SnS2 (P42/mnm) by PBEsol → volume 23.3 Å³/atom
PdCuIn (P3m1), on the lattice of NiCuIn by PBEsol → density of states within about 0.2 eV of the Fermi level 0.318 states/eV per atom
CeOSe (No. 216) by HSE06 → theoretical smallest direct gap 2.253 eV
ordered Mg0.5Hg0.5Se0.5Te0.5 (No. 160) by r2SCAN (remark: without LO-TO splitting) → highest zone-center phonon 245 cm-1
Mo4S5Se3 (P3m1), +2.4% biaxial strain in the (0001) plane by PBE+D3(BJ) → theoretical smallest direct gap 1.027 eV
HgAl3 (No. 187) by r2SCAN → lowest optical phonon at the zone centre (negative if imaginary) 34.87 cm⁻¹
VCr (No. 221) by LDA → density of states within about 0.2 eV of the Fermi level 0.813 states/eV per atom, mean Fermi velocity 5.158 10⁵ m/s
PbAs2S4 (Pnma), at 1.5 GPa by PBE → lattice constant a 9.129 Å, lattice constant b 3.735 Å, lattice constant c 18.22 Å, density 5.189 g/cm³, mean distance to the nearest neighbour 2.435 Å, shortest distance from As to its first shell of neighbours 2.285 Å [experiment: PbAs2S4 (Pnma): a = 7.89, b = 4.19, c = 19.62 Å (diffraction, on the paper's own axes); PbAs2S4 (sartorite, P21/c) at ambient pressure: density 5.05 g/cm³ (measured specific gravity)]
NbVN2 (No. 25), -1.5% uniaxial strain along [100] by PBEsol → volume 9.5 Å³/atom
Y3NbO7 (Cmmm), at 10 GPa by PBE (remark: doubtful) → electron effective mass 0.90 m_e
LaY2LuO6 (No. 156) by WC (remark: doubtful: it includes the strain energy of another functional's geometry) → formation energy -3.53 eV/atom
AlB5P6 (No. 189), at 4 GPa by PBE+D3(BJ) → volume 14.8 Å³/atom
RuFe (No. 221) by r2SCAN → density of states within about 0.2 eV of the Fermi level 1.098 states/eV per atom, mean Fermi velocity 3.232 10⁵ m/s, spin polarisation near the Fermi level 64.35 %, largest spin moment on one atom 3.118 μB
FeCo2 (No. 187), +2.4% biaxial strain in the (0001) plane by PET-OMat-S (machine-learned potential) → volume 10.8 Å³/atom
KScSn2O6 (No. 38), on the lattice of KScTi2O6 by r2SCAN → hole mass (harmonic mean over directions) 1.568 m_e
CuCaP (No. 189) by PBEsol → shear modulus (Hill average) 47.74 GPa, Young's modulus (Hill average) 120.5 GPa, elastic constant C11 129.5 GPa, elastic constant C12 55.61 GPa, elastic constant C13 56.83 GPa, elastic constant C33 169.1 GPa
CSi3 (Pm) by PBEsol → volume 14.7 Å³/atom
defect chalcopyrite mercury gallium telluride (No. 82) by PBEsol → formation energy -0.25 eV/atom
Ni2PCl (No. 156) by PBEsol → magnetic moment 0.11 μB/atom
LaTaO4 (P-4m2) by PBEsol → theoretical smallest direct gap 2.642 eV
ZrTe2 (P-3m1), +0.75% biaxial strain in the (0001) plane by PBE+D3(BJ) → strain normal to the (0001) plane -0.318 %
Sr4RhSbO8 (No. 12), +2.25% uniaxial strain along [010], other dimensions held by PBEsol → theoretical band gap 0.00 eV
Sr4PtO6 (No. 167) by HSE06@PBE → theoretical band gap 3.96 eV
aluminium nitride, +2.4% biaxial strain in the (11-20) plane by PBEsol → theoretical smallest direct gap 3.819 eV [experiment: unstrained AlN (wurtzite, P63mc): band gap 6.2 eV (298 K)]
ordered Sn0.125Si0.875 (No. 215), on the lattice of Si7Ge by r2SCAN → shear modulus (Hill average) 61.47 GPa, Young's modulus (Hill average) 155.9 GPa, elastic constant C11 173.5 GPa, elastic constant C12 81.60 GPa, elastic constant C44 74.67 GPa
ZrSnS2Se2 (No. 156), -1% uniaxial strain along [1-100] by PBE+D3(BJ) (remark: doubtful) → electron effective mass 0.42 m_e
Al3AsSb2 (No. 156), +3% shear strain between [0001] and [1-100] by PET-MAD-S 1.6+D3(BJ) (machine-learned potential) → lowest optical phonon at the zone centre (negative if imaginary) 46.78 cm⁻¹
GeCO4 (No. 216) by r2SCAN (remark: without LO-TO splitting) → highest zone-center phonon 1268 cm-1
Be12Cr (No. 139) by WC → magnetic moment 0.11 μB/atom [experiment: saturation moment per atom 0.023 μB (Mn12Th type)]
Pb2SbVO6 (Amm2) by r2SCAN → volume 17.6 Å³/atom
TiTaWN3 (No. 6), at 3 GPa by rev-vdW-DF2 → volume 10.1 Å³/atom
FeAsO4 (Cmcm) by PBEsol → largest spin moment on one atom 3.698 μB [experiment: FeAsO4 (P21/c): ordered moment 4.01 μB (for Fe, 4.2 K, time-of-flight neutron powder diffraction)]